crystal; space group; system; experiment; method; remark; result
COS; R3m, no. 160; biaxial ε∥ = -1%, (10-10) plane; -; TASK; doubtful; conduction-band effective mass 2.95 mₑ
Pd5AgP; P4/mmm, no. 123; -; -; DFT (LDA); -; DOS near EF (about ±0.2 eV) 0.469 states/eV per atom
SrCaS2O8; R-3, no. 148; -1.6% axial strain in the [0001] direction; -; DFT-HSE06; -; "calculated lowest direct band-gap energy E_dir 8.118 eV; hole effective mass (harmonic mean over directions) 3.028 mₑ; E(ε) − E(0) 0.624 meV/atom; σ (uniaxial, tension positive) -0.685 GPa"
Sc4SiSe2S; Cmmm, no. 65; -; -; PET-MAD-S 1.6 (machine-learned potential); -; average volume per atom 20 Å3/atom
Ga2SeS; R3m, no. 160; biaxial ε∥ = +1%, (0001) plane; -; HSE06@PBE; -; calculated band-gap energy 1.8 eV
WSe2; P-6m2, no. 187; under 4 GPa pressure; WSe2 (P-6m2): optical gap = 1.74 eV (film, 1 layer, 0 K, photoluminescence of the neutral exciton); evGW@r2SCAN; -; calculated band-gap energy 1.7 eV
RbHg2InTe4; I222, no. 23; -; -; DFT (LDA); -; conduction-band effective mass 0.22 mₑ
ZrNi4Sb; F-43m; -1.2% biaxial strain in the (001) plane; -; DFT-HSE06; -; "DOS near EF (about ±0.2 eV) 0.118 states/eV per atom; degree of spin polarisation around EF -7.14 %; maximum local spin moment 0.465 μB"
W2Au; C2/m, no. 12; -; -; HISS; -; DOS near EF (about ±0.2 eV) 0.470 states/eV per atom
LaAgO3; Pm-3m, no. 221; in the unit cell of LaCuO3; -; WC; -; DOS near EF (about ±0.2 eV) 0.144 states/eV per atom
LaLuBi2; P4/mmm, no. 123; -; -; DFT-r2SCAN; -; average volume per atom 34 Å3/atom
Ti4MnCo; Cmmm, no. 65; -; -; MACE-MPA-0 (machine-learned potential); -; lowest optical-branch frequency at the BZ center (negative for an imaginary mode) 133.3 cm^-1